DFT results

Q: What does r2SCAN+rVV10 give for Bi2SrO4 (Pbam)?
A: The computed direct band gap is 2.25 eV.

Q: What does HSE06 give for AlSi3C3N (Pmn21)?
A: The computed direct band gap is 4.10 eV, the theoretical density is 3.24 g cm⁻³ and the energy above the lowest-energy combination of other phases is 125 meV per atom.

Task: estimate the HSE06 result for Be3BaO4 (P-62c).
Answer: computed direct band gap 5.97 eV and computed Eg^SOC 5.87 eV

Q: What does HSE06 give for Ge4TeO11 (P-1)?
A: The computed direct band gap is 2.98 eV and the computed Eg^SOC is 2.94 eV.

Task: estimate the HSE06 result for HfOS (P213).
Answer: computed direct band gap 4.78 eV and computed Eg^SOC 3.88 eV

As measured, WO3 (P21/c) has a smallest direct gap of 3.5 eV (direct optical gap, photoelectrochemical).
Task: estimate the HSE06 result for alpha-WO3 (P4/nmm).
Answer: computed direct band gap 1.74 eV

Task: estimate the r2SCAN result for AlAgTe3 (Pnma).
Answer: computed direct band gap 0.37 eV

Task: estimate the HSE06 result for Be3SiSb2Te2 (P-4m2).
Answer: computed direct band gap 1.56 eV and computed Eg^SOC 1.25 eV

Q: What does HSE06 give for CdMg3O4 (Pmn21)?
A: The computed direct band gap is 3.86 eV, the computed Eg^SOC is 3.74 eV, the theoretical density is 4.04 g cm⁻³ and the energy above the lowest-energy combination of other phases is 76 meV per atom.

Q: What does HSE06 give for HgTe5 (P3221)?
A: The computed direct band gap is 1.31 eV.

Q: What does HSE06 give for GaGeNbO6 (P-421m)?
A: The computed direct band gap is 3.39 eV, the theoretical density is 5.94 g cm⁻³ and the energy above the lowest-energy combination of other phases is 87 meV per atom.

In experiments on Fe2BiGdO6 (alloy, Pnma), the band gap is 1.8 eV (UV-vis absorption).
Q: What does HSEsol give for Fe2BiGdO6 (Pmn21)?
A: The computed direct band gap is 3.18 eV, the computed Eg^SOC is 2.97 eV, the theoretical density is 8.35 g cm⁻³ and the energy above the lowest-energy combination of other phases is 24 meV per atom.

Q: What does HSE06 give for (NO)(PF6) (P213)?
A: The computed direct band gap is 4.65 eV.

Q: What does HSE06 give for In13K3As10 (R3m)?
A: The computed direct band gap is 0.50 eV.

Task: estimate the HSE06 result for NOF (Pnma).
Answer: computed direct band gap 4.81 eV

Task: estimate the HSE06 result for InK5Se4 (P21/m).
Answer: computed direct band gap 2.53 eV